Be$_2$TiO$_4$ in P2$_1$2$_1$2 by r²SCAN (remark: without LO-TO splitting) => highest-frequency Γ mode without LO–TO splitting 987 cm⁻¹
Hf$_2$Te$_4$O$_{11}$Cl$_2$ in P$\bar{1}$ by r²SCAN+rVV10 (remark: without LO-TO splitting) => highest-frequency Γ mode without LO–TO splitting 939 cm⁻¹
KBr$_2$Cl in P4/mmm by r²SCAN+rVV10 (remark: without LO-TO splitting) => highest-frequency Γ mode without LO–TO splitting 266 cm⁻¹
SrZr$_4$(AsO$_4$)$_6$ in R$\bar{3}$ by r²SCAN (remark: without LO-TO splitting) => highest-frequency Γ mode without LO–TO splitting 1000 cm⁻¹
rhombohedral antimony triiodide by r²SCAN+rVV10 (remark: without LO-TO splitting) => highest-frequency Γ mode without LO–TO splitting 166 cm⁻¹; vs experiment: highest zone-centre phonon 177 cm⁻¹ (powder, Au mode, dispersed in Nujol, infrared absorption)
K$_2$AuAs in Cmcm by r²SCAN (remark: without LO-TO splitting) => highest-frequency Γ mode without LO–TO splitting 210 cm⁻¹
ScSeCl in Pmmn by r²SCAN+D4 (remark: without LO-TO splitting) => highest-frequency Γ mode without LO–TO splitting 323 cm⁻¹
RbNbO3 in R3m by r²SCAN (remark: without LO-TO splitting) => highest-frequency Γ mode without LO–TO splitting 609 cm⁻¹
Pr2Ta2O7Cl2 in C2/m by r²SCAN (remark: without LO-TO splitting) => highest-frequency Γ mode without LO–TO splitting 852 cm⁻¹
Na2TeO3 in Cc by r²SCAN (remark: without LO-TO splitting) => highest-frequency Γ mode without LO–TO splitting 712 cm⁻¹
Tl$_2$CuIn$_3$S$_6$ in R3m by r²SCAN (remark: without LO-TO splitting) => highest-frequency Γ mode without LO–TO splitting 363 cm⁻¹
CaMgOsH$_6$ in F$\bar{4}$3m by r²SCAN (remark: without LO-TO splitting) => highest-frequency Γ mode without LO–TO splitting 2044 cm⁻¹
PdSi$_5$P$_4$ in I$\bar{4}$ by r²SCAN+rVV10 (remark: without LO-TO splitting) => highest-frequency Γ mode without LO–TO splitting 515 cm⁻¹
YSBr in Pmmn by r²SCAN+rVV10 (remark: without LO-TO splitting) => highest-frequency Γ mode without LO–TO splitting 313 cm⁻¹
Cs$_2$HfCl$_4$F$_2$ in C2/m by r²SCAN+rVV10 (remark: without LO-TO splitting) => highest-frequency Γ mode without LO–TO splitting 545 cm⁻¹
Nd8Ti8O19Se9 in Pm by r²SCAN (remark: without LO-TO splitting) => highest-frequency Γ mode without LO–TO splitting 946 cm⁻¹
double perovskite K$_2$LiScF$_6$ by r²SCAN (remark: without LO-TO splitting) => highest-frequency Γ mode without LO–TO splitting 529 cm⁻¹
K2PdBr4 in P4/mmm by r²SCAN+rVV10 (remark: without LO-TO splitting) => highest-frequency Γ mode without LO–TO splitting 250 cm⁻¹; vs experiment: highest zone-centre phonon 254 cm⁻¹ (powder, far-infrared spectrum)
KScOsO$_6$ in F$\bar{4}$3m by r²SCAN (remark: without LO-TO splitting) => highest-frequency Γ mode without LO–TO splitting 913 cm⁻¹
RaPb2F6 in Immm by HSE (remark: without LO-TO splitting) => highest-frequency Γ mode without LO–TO splitting 308 cm⁻¹
CsKLiGaF$_6$ in F$\bar{4}$3m by r²SCAN (remark: without LO-TO splitting) => highest-frequency Γ mode without LO–TO splitting 493 cm⁻¹
perovskite calcium titanate in Pnma by r²SCAN (remark: without LO-TO splitting) => highest-frequency Γ mode without LO–TO splitting 813 cm⁻¹
RbAgBi2O4 in P-3m1 by r²SCAN (remark: without LO-TO splitting) => highest-frequency Γ mode without LO–TO splitting 564 cm⁻¹
Ti$_2$NbO$_2$N$_3$ in Cmc2$_1$ by r²SCAN (remark: without LO-TO splitting) => highest-frequency Γ mode without LO–TO splitting 759 cm⁻¹
La2CI2 in R-3m by r²SCAN+D4 (remark: without LO-TO splitting) => highest-frequency Γ mode without LO–TO splitting 420 cm⁻¹
NaZnP in P4/nmm by r²SCAN (remark: without LO-TO splitting) => highest-frequency Γ mode without LO–TO splitting 300 cm⁻¹
zircon-type scandium phosphate by HSE (remark: without LO-TO splitting) => highest-frequency Γ mode without LO–TO splitting 1098 cm⁻¹
orthorhombic perovskite NaPaO$_3$ by r²SCAN (remark: without LO-TO splitting) => highest-frequency Γ mode without LO–TO splitting 785 cm⁻¹
Ba$_3$Ti$_3$O$_6$(BO$_3$)$_2$ in P31m by r²SCAN (remark: without LO-TO splitting) => highest-frequency Γ mode without LO–TO splitting 1326 cm⁻¹
Rb$_2$KInF$_6$ in Fm$\bar{3}$m by HSE (remark: without LO-TO splitting) => highest-frequency Γ mode without LO–TO splitting 515 cm⁻¹; vs experiment: highest zone-centre phonon 507 cm⁻¹ (Raman scattering)
Pb$_2$SeI$_2$ in P$\bar{3}$m1 by r²SCAN+rVV10 (remark: without LO-TO splitting) => highest-frequency Γ mode without LO–TO splitting 136 cm⁻¹
ScTeCl in Pmmn by r²SCAN+D4 (remark: without LO-TO splitting) => highest-frequency Γ mode without LO–TO splitting 296 cm⁻¹